DFT results

TiSnPtS₆ in No. 156, +3.6% shear strain between [1-100] and [11-20] by CAM-B3LYP => calculated smallest direct gap 3.664 eV
CaS₃ (calcium trisulfide) in No. 41, -2.25% biaxial strain in the (001) plane, other dimensions held by HSE06 hybrid DFT => calculated smallest direct gap 1.888 eV
In4Al3PAs6 in R3m by GW (G₀W₀@r2SCAN) => calculated smallest direct gap 1.272 eV
AgScSnO₄ in No. 82 by HSE06 hybrid DFT => calculated smallest direct gap 3.222 eV
Al₂BPAs₂ in No. 156, +0.5% biaxial strain in the (0001) plane by HSE06 hybrid DFT => calculated smallest direct gap 1.092 eV
alpha-PbO2-type SnO2 in Pbcn, +1.8% shear strain between [010] and [100] by HSE06 hybrid DFT => calculated smallest direct gap 3.158 eV [measured: SnO2 (Pbcn): band gap = 3.74 eV (film, optical transmission)]
TaO2F in Imma by HSE12s => calculated smallest direct gap 4.351 eV [measured: TaO2F (perovskite-type with empty A site, Pm-3m): band gap = 4.1 eV (powder, diffuse reflectance)]
Ta₂O₅ (tantalum pentoxide) in No. 12, -2% biaxial strain in the (100) plane by r2SCAN meta-GGA => calculated smallest direct gap 3.869 eV [measured: unstrained Ta2O5 (Amm2): band gap = 4.0 eV (powder, diffuse reflectance)]
AgSnGaF₆ in No. 143, +1.5% biaxial strain in the (0001) plane by PBEsol+D3(BJ) (remark: doubtful: this method may have relaxed the cell to another structure than the given one) => calculated smallest direct gap 3.492 eV
In₂BP₃ in No. 119 by HSE06 hybrid DFT => calculated smallest direct gap 1.090 eV
MgZnGeS₄ in No. 82, +1.2% uniaxial strain along [110] by DD-r2SCANH => calculated smallest direct gap 4.135 eV
HgGaBr in No. 156 by r2SCAN+rVV10 (remark: doubtful: the gap is so narrow that the bands may be crossed or inverted) => calculated smallest direct gap 1.588 eV